ZnCdAl (P4mm) by PBEsol -> mass per unit volume 6.221 g/cc, average nearest-neighbor distance ⟨d_NN⟩ 2.681 angstrom, length of lattice vector a 2.919 angstrom, mean distance between the cadmium site and the 9 closest atoms 2.871 angstrom
HfSi₄C₃Ge₂ (R3m) by rev-vdW-DF2 -> mass per unit volume 5.372 g/cc, average nearest-neighbor distance ⟨d_NN⟩ 2.098 angstrom, length of lattice vector a 3.062 angstrom, unit cell dimension c 53.93 angstrom, average Hf-site bond length (first coordination sphere) 2.161 angstrom
B₂NAs (P-6m2) by rev-vdW-DF2 -> mass per unit volume 3.142 g/cc, average nearest-neighbor distance ⟨d_NN⟩ 1.763 angstrom, length of lattice vector a 3.054 angstrom, unit cell dimension c 7.233 angstrom, mean distance between the arsenic site and the 3 closest atoms 1.763 angstrom
AlB2-type CaSi₂ by PBEsol -> mass per unit volume 2.690 g/cc, average nearest-neighbor distance ⟨d_NN⟩ 2.606 angstrom, length of lattice vector a 4.054 angstrom, unit cell dimension c 4.175 angstrom, d_min(Ca–any atom) 3.136 angstrom; vs experiment: CaSi2 (C12, R-3m): density 2.5 g/cm³
NbHfCN (C2) by r2SCAN -> mass per unit volume 10.71 g/cc, average nearest-neighbor distance ⟨d_NN⟩ 2.220 angstrom, length of lattice vector a 11.05 angstrom, unit-cell parameter b 6.393 angstrom, unit cell dimension c 6.390 angstrom, β angle of the conventional unit cell 125.2 deg
MnFePdNi (Pmmm) by PBE -> mass per unit volume 8.724 g/cc, average nearest-neighbor distance ⟨d_NN⟩ 2.627 angstrom, length of lattice vector a 3.648 angstrom, unit-cell parameter b 3.781 angstrom, unit cell dimension c 3.807 angstrom, mean distance between the palladium site and the 12 closest atoms 2.649 angstrom
cubic Ca₃NAs by PBEsol -> mass per unit volume 3.323 g/cc, average nearest-neighbor distance ⟨d_NN⟩ 2.550 angstrom, length of lattice vector a 4.711 angstrom, mean distance between the arsenic site and the 12 closest atoms 3.331 angstrom
TlKCl₂ (P-3m1) by PBE -> mass per unit volume 3.898 g/cc, average nearest-neighbor distance ⟨d_NN⟩ 3.208 angstrom, length of lattice vector a 4.447 angstrom, unit cell dimension c 7.821 angstrom, mean distance between the chlorine site and the 6 closest atoms 3.227 angstrom
GaInSb₂ (Pmn2₁) by LDA -> mass per unit volume 5.840 g/cc, average nearest-neighbor distance ⟨d_NN⟩ 2.658 angstrom, length of lattice vector a 4.396 angstrom, unit-cell parameter b 7.649 angstrom, unit cell dimension c 7.239 angstrom, mean distance between the antimony site and the 4 closest atoms 2.706 angstrom
InGaBN₃ (Amm2) by rVV10 -> mass per unit volume 5.006 g/cc, average nearest-neighbor distance ⟨d_NN⟩ 1.699 angstrom, length of lattice vector a 6.205 angstrom, unit-cell parameter b 2.997 angstrom, unit cell dimension c 16.93 angstrom, mean distance between the indium site and the 3 closest atoms 2.056 angstrom
CSi₃O₈ (P3) by r2SCAN -> mass per unit volume 2.357 g/cc, average nearest-neighbor distance ⟨d_NN⟩ 1.509 angstrom, length of lattice vector a 4.699 angstrom, unit cell dimension c 8.265 angstrom, mean distance between the carbon site and the 4 closest atoms 1.384 angstrom
MoCoSi2 (P4/mmm) by PBE -> mass per unit volume 7.011 g/cc, average nearest-neighbor distance ⟨d_NN⟩ 2.500 angstrom, length of lattice vector a 2.943 angstrom, unit cell dimension c 5.771 angstrom, mean distance between the molybdenum site and the 14 closest atoms 2.740 angstrom
NiZrGe₂Si₂ (F222) by PBE -> mass per unit volume 6.115 g/cc, average nearest-neighbor distance ⟨d_NN⟩ 2.688 angstrom, length of lattice vector a 5.053 angstrom, unit-cell parameter b 8.200 angstrom, unit cell dimension c 9.211 angstrom, mean distance between the zirconium site and the 10 closest atoms 2.780 angstrom
NbTaSe₅ (Cm) by PBE -> mass per unit volume 4.932 g/cc, average nearest-neighbor distance ⟨d_NN⟩ 2.403 angstrom, length of lattice vector a 10.17 angstrom, unit-cell parameter b 8.625 angstrom, unit cell dimension c 6.731 angstrom, β angle of the conventional unit cell 130.3 deg
SnZrSr₂O₆ (I4/m) by r2SCAN -> mass per unit volume 5.855 g/cc, average nearest-neighbor distance ⟨d_NN⟩ 2.174 angstrom, length of lattice vector a 5.742 angstrom, unit cell dimension c 8.277 angstrom, mean distance between the strontium site and the 12 closest atoms 2.900 angstrom
alpha-quartz GeO₂ by LDA -> mass per unit volume 4.476 g/cc, length of lattice vector a 4.889 angstrom, unit cell dimension c 5.626 angstrom, d_min(Ge–any atom) 1.741 angstrom; vs experiment: density 4.28 g/cm³ (hexagonal quartz-like), a = 4.987, c = 5.652 Å (alpha-quartz type, 300 K, diffraction)
In2GaAlAs4 (Cm) by PBEsol -> mass per unit volume 5.106 g/cc, average nearest-neighbor distance ⟨d_NN⟩ 2.499 angstrom, length of lattice vector a 13.81 angstrom, unit-cell parameter b 4.162 angstrom, unit cell dimension c 7.195 angstrom, β angle of the conventional unit cell 100.1 deg
CoCeSi (P4/nmm) by PBEsol -> mass per unit volume 7.230 g/cc, average nearest-neighbor distance ⟨d_NN⟩ 2.519 angstrom, length of lattice vector a 3.951 angstrom, unit cell dimension c 6.685 angstrom, mean distance between the cobalt site and the 4 closest atoms 2.308 angstrom; vs experiment: a = 4.057, c = 6.987 Å (tetragonal CeFeSi-type, 300 K, X-ray diffraction)
InSb by r2SCAN -> mass per unit volume 5.572 g/cc, average nearest-neighbor distance ⟨d_NN⟩ 2.840 angstrom, length of lattice vector a 6.558 angstrom, d_min(In–any atom) 2.840 angstrom; vs experiment: density 5770 kg/m³ (cubic -43m), a = 6.45 Å
ZrSi₂C₂Sn (P3m1) by PBEsol -> mass per unit volume 5.162 g/cc, average nearest-neighbor distance ⟨d_NN⟩ 2.043 angstrom, length of lattice vector a 3.215 angstrom, unit cell dimension c 10.43 angstrom, mean distance between the zirconium site and the 3 closest atoms 2.775 angstrom
GaTi₃ (Fm-3m) by PBEsol -> mass per unit volume 5.601 g/cc, average nearest-neighbor distance ⟨d_NN⟩ 2.739 angstrom, length of lattice vector a 6.324 angstrom, d_min(Ga–any atom) 2.739 angstrom
AgW (Cmmm) by PBEsol -> mass per unit volume 15.12 g/cc, average nearest-neighbor distance ⟨d_NN⟩ 2.652 angstrom, length of lattice vector a 3.201 angstrom, unit-cell parameter b 4.230 angstrom, unit cell dimension c 4.730 angstrom, mean distance between the silver site and the 14 closest atoms 2.938 angstrom
NiMg (Pm-3m) by PBE -> mass per unit volume 4.865 g/cc, average nearest-neighbor distance ⟨d_NN⟩ 2.640 angstrom, length of lattice vector a 3.048 angstrom, mean distance between the magnesium site and the 8 closest atoms 2.640 angstrom
TiMoS₃Te (P3m1) by PBE+D3(BJ) -> mass per unit volume 5.305 g/cc, average nearest-neighbor distance ⟨d_NN⟩ 2.467 angstrom, length of lattice vector a 3.253 angstrom, unit cell dimension c 12.56 angstrom, mean distance between the titanium site and the 3 closest atoms 2.357 angstrom
Sc2CdS4 (I-42d) by PBE -> mass per unit volume 3.680 g/cc, average nearest-neighbor distance ⟨d_NN⟩ 2.566 angstrom, length of lattice vector a 8.871 angstrom, unit cell dimension c 7.582 angstrom, mean distance between the scandium site and the 6 closest atoms 2.624 angstrom
Sr2Fe2OS2F2 (I4/mmm), spins alternating (101) planes by PBE -> mass per unit volume 4.591 g/cc, average nearest-neighbor distance ⟨d_NN⟩ 2.351 angstrom
HfTe₂ (P-3m1) by PBE+D3(BJ) -> mass per unit volume 8.407 g/cc, average nearest-neighbor distance ⟨d_NN⟩ 2.870 angstrom, length of lattice vector a 3.883 angstrom, unit cell dimension c 6.559 angstrom, mean distance between the tellurium site and the 3 closest atoms 2.870 angstrom; vs experiment: a = 3.951, c = 6.658 Å
Nb by PBEsol -> mass per unit volume 8.820 g/cc, average nearest-neighbor distance ⟨d_NN⟩ 2.832 angstrom, length of lattice vector a 3.271 angstrom, mean distance between the niobium site and the 8 closest atoms 2.832 angstrom; vs experiment: density 8.5 g/cm³ (298 K), a = 3.301 Å (cubic)
Cd3PbTe4 (Amm2) by PBEsol -> mass per unit volume 5.901 g/cc, average nearest-neighbor distance ⟨d_NN⟩ 2.852 angstrom, length of lattice vector a 4.636 angstrom, unit-cell parameter b 9.661 angstrom, unit cell dimension c 13.25 angstrom, mean distance between the tellurium site and the 4 closest atoms 2.895 angstrom
In₂SnSiO₆ (I4/m) by LDA -> mass per unit volume 7.276 g/cc, average nearest-neighbor distance ⟨d_NN⟩ 1.944 angstrom, length of lattice vector a 5.290 angstrom, unit cell dimension c 7.706 angstrom, mean distance between the tin site and the 6 closest atoms 2.043 angstrom
La3TiBi2O9 (Cmmm) by r2SCAN -> mass per unit volume 7.480 g/cc, average nearest-neighbor distance ⟨d_NN⟩ 2.156 angstrom, length of lattice vector a 6.497 angstrom, unit-cell parameter b 17.58 angstrom, unit cell dimension c 3.990 angstrom, mean distance between the bismuth site and the 6 closest atoms 2.258 angstrom
SnHg₂SrO₅ (P3m1) by r2SCAN+D3(BJ) -> mass per unit volume 9.233 g/cc, average nearest-neighbor distance ⟨d_NN⟩ 2.354 angstrom, length of lattice vector a 3.482 angstrom, unit cell dimension c 11.78 angstrom, mean distance between the strontium site and the 6 closest atoms 2.508 angstrom